PET-MAD-S 1.6+D3(BJ) (machine-learned potential) run on wurtzite gallium monophosphide (space group #186) finished: volume = 19.9 Å³ per atom [experiment: GaP (F-43m): volume 20.24 Å³/atom (diffraction)]
r²SCAN+rVV10 run on WMoSe3Te (space group #156), substitutional arsenic impurity at the tellurium site (As_{Te}) (next to 3 Mo), 1/6 substitution (remark: doubtful: it includes the strain energy of another functional's geometry) finished: substitution energy = 0.68 eV
PW91+U run on Ba2MnO3 (space group C2/c), neutral O interstitial, 24-atom cell (remark: not the ground state) finished: net spin moment of the cell = 18 μB, largest spin moment on one atom = 4.452 μB
PET-OMat-S (machine-learned potential) run on LuAuGe (space group P63mc), (11-20) surface, 6.5 Å film finished: surface energy = 1.16 J/m²
rVV10 run on Ta3MoW2N6 (space group #143) (remark: doubtful: it includes the strain energy of another functional's geometry) finished: energy of mixing from TaMoN2 and TaWN2 in the P-6 structure = -0.733 meV/atom
DFT (LDA) run on indium monoantimonide (InSb), (110) slab, slab thickness of about 11 Å finished: calculated band gap = 0.51 eV
DFT (r2SCAN) run on magnesium chromate(VI) (MgCrO4) (space group #141), (110)-oriented surface, t_film = 9.4 Å (remark: doubtful) finished: calculated smallest direct gap = 2.008 eV
vdW-DF-cx run on ZrTi3N4 (space group #221), substitutional molybdenum impurity at the zirconium site (Mo_{Zr}), 1/4 substitution (remark: doubtful: it includes the strain energy of another functional's geometry) finished: substitution energy = 2.57 eV